DFT results

GGA-PBEsol predicts that BiSO3F (space group P21/m) has an avg. distance from Bi to its 7 NNs of 2.382 angstrom.
GGA-PBEsol predicts that AlB2PAs2 (space group Imm2) (+1% uniaxial strain along [010]) has an E_strain of 1.011 meV/atom and a uniaxial normal stress (compression negative) of 2.098 GPa.
r²SCAN gives B4 MgSe a static k value of 7.
HSE06 gives VWCu2 (space group Cmmm) (on the lattice of VWIr2) a density of states within about 0.2 eV of the Fermi energy of 0.731 states/eV per atom and a Fermi velocity averaged over the Fermi surface of 3.558 10⁵ m/s.
HSE06 predicts that the Sr-Pt-Au compound Sr4PtAu (space group P-1) has a cell volume per atom of 42 Å³ per atom.
Measurements on BaCrF6 (R-3m) at ambient pressure find a volume of 13.83 Å³/atom (diffraction). r²SCAN+rVV10 gives BaCrF6 (space group R-3m) (at 4 GPa) a cell volume per atom of 13 Å³ per atom.
SevenNet-0 (machine-learned potential) predicts that Cu2AlBS4 (space group I-4) (+1.6% biaxial strain in the (001) plane, other dimensions held) has a minimum optical phonon frequency ω_min at the Γ point (imaginary modes negative) of 81.53 cm⁻¹.
LDA gives COS (space group R3m) (at 1.5 GPa) a cell volume per atom of 16 Å³ per atom.
MACE-MPA-0 (machine-learned potential) predicts that the Sc-Pt-Ag-In compound ScPtAgIn (space group F-43m) has a minimum optical phonon frequency ω_min at the Γ point (imaginary modes negative) of 60.24 cm⁻¹.
GGA-PBEsol predicts that Ru2AlP (space group P4/mmm) has a density of states within about 0.2 eV of the Fermi energy of 0.163 states/eV per atom, a Fermi velocity averaged over the Fermi surface of 7.789 10⁵ m/s, a shear modulus (VRH average) of 116.2 GPa, an isotropic Young's modulus in the Voigt–Reuss–Hill (VRH) scheme of 301.8 GPa, a C11 of 511.6 GPa and a C12 of 120.9 GPa.
GGA-PBEsol predicts that SrMnGe (space group P4/nmm) (+2% uniaxial strain along [001], other dimensions held) has a mean nearest-neighbor separation of 2.667 angstrom, a minimum first-shell distance around Ge of 2.421 angstrom and a maximum first-shell Ge–neighbour separation r_max of 2.421 angstrom.
revTPSS gives Ge2As2S5 (space group P-3m1) (remark: doubtful: it includes the strain energy of another functional's geometry) a formation energy of -0.1 eV per atom.